Calculations on Cs1 In1 S2 (space group R-3m) with PET-MAD-S 1.6 (machine-learned potential) yield a mean atomic volume of 27.0 A^3/atom. With PET-MAD-S 1.6 (machine-learned potential), we obtain for Al1 Ga1 S1 Se2 (space group Cc) (-1.5% biaxial strain in the (001) plane) a lowest zone-centre optic mode frequency (negative when imaginary) of 66.67 cm⁻¹. With LDA+U, we obtain for K1 Na2 O4 V1 (space group I-42m) an incompressibility of 53 GPa. With HSE06, we obtain for Nb2 Pd1 Si2 (space group Immm) (-1.5% uniaxial strain along [100]) a calculated band gap Eg of 0.00 eV. Calculations on Be2 Hg1 Te4 Zn1 (space group P3m1) with PBEsol+U yield a lowest zone-centre optic mode frequency (negative when imaginary) of 21.66 cm⁻¹. Calculations on B4 Mo2 Ti1 (space group Immm) with r²SCAN yield a mean atomic volume of 9.5 A^3/atom. Calculations on Ge1 S1 Se1 Sr1 (space group P4/mmm) with PBEsol yield a mh* (harmonic average over directions) of 0.112 mₑ, a G_VRH of 31.19 GPa, an aggregate Young's modulus Y (VRH) of 79.06 GPa, a stiffness matrix element C11 of 96.37 GPa and a stiffness matrix element C12 of 48.74 GPa. Calculations on Ni1 S4 W1 (space group P2/c) with HSE06 (remark: doubtful: a missing or small moment may come from starting with too little spin, or none) yield a calculated band gap Eg of 0.00 eV. Calculations on CaLa2SiO6 (space group R-3) with r²SCAN yield an effective mass of electrons of 3.14 mₑ. Calculations on LaAt3 (space group Cmcm) with PET-MAD-S 1.6+D3(BJ) (machine-learned potential) yield a formation energy per atom of -1.62 eV/atom. With PBEsol, we obtain for Ga3 Y1 (space group Pm-3m) (remark: without LO-TO splitting) a highest Γ-point phonon frequency of 212 cm⁻¹. With PET-OMat-S (machine-learned potential), we obtain for Pd2Ag2Al (space group I4/mmm) (+3% shear strain between [100] and [001]) a lowest zone-centre optic mode frequency (negative when imaginary) of 77.81 cm⁻¹. Calculations on Ge1 O6 Sn1 Zn2 (space group R3) with HLE16 yield an effective mass of electrons of 0.30 mₑ. Calculations on Ac1 Br1 S1 (space group P4/nmm) with PBEsol yield a calculated band gap Eg of 3.05 eV. With PBEsol, we obtain for GeC (space group P-6m2) (-3% biaxial strain in the (0001) plane) a strain energy of 35.40 meV per atom and a ⟨σ∥⟩ (tension positive) of -16.37 GPa. With PET-OMat-S (machine-learned potential), we obtain for Ti4Co7Ni (space group P2/m) an incompressibility of 172 GPa. Calculations on La2CaAl (space group P4/mmm) with PBEsol (remark: doubtful: it relaxed to a cell whose proportions differ from the given one's by over 8%) yield a mean atomic volume of 32.5 A^3/atom. Calculations on silicon dioxide (space group Cc) (+1.6% biaxial strain in the (010) plane, other dimensions held) with MACE-MPA-0 (machine-learned potential) yield a strain energy of 2.239 meV per atom and a ⟨σ∥⟩ (tension positive) of 1.424 GPa. With HSE06, we obtain for Be4 Mg1 S2 Se3 (space group Imm2) a calculated band gap Eg of 3.45 eV. Calculations on Si6 Ta1 Ti1 V1 (space group Fmm2) with N12 yield a formation energy per atom of -0.66 eV/atom. With LDA, we obtain for LiAgPtSn (space group F-43m) an incompressibility of 126 GPa. Calculations on C2 Cu1 N2 S2 (space group P2_1/c) with HSE06+D3(BJ) yield a calculated band gap Eg of 1.90 eV. Experiment gives C2 Cu1 N2 S2 (P-1) an optical gap of 1.3 eV (give or take 0.1, at an unstated temperature, by diffuse reflectance, on a powder). With r²SCAN, we obtain for Ge1 Ru1 Zr2 (space group P2_1/m) a calculated band gap Eg of 0.00 eV. Calculations on In3AlAs2Sb2 (space group P3m1) with optB88-vdW (remark: doubtful: it includes the strain energy of another functional's geometry) yield a formation energy per atom of -0.16 eV/atom.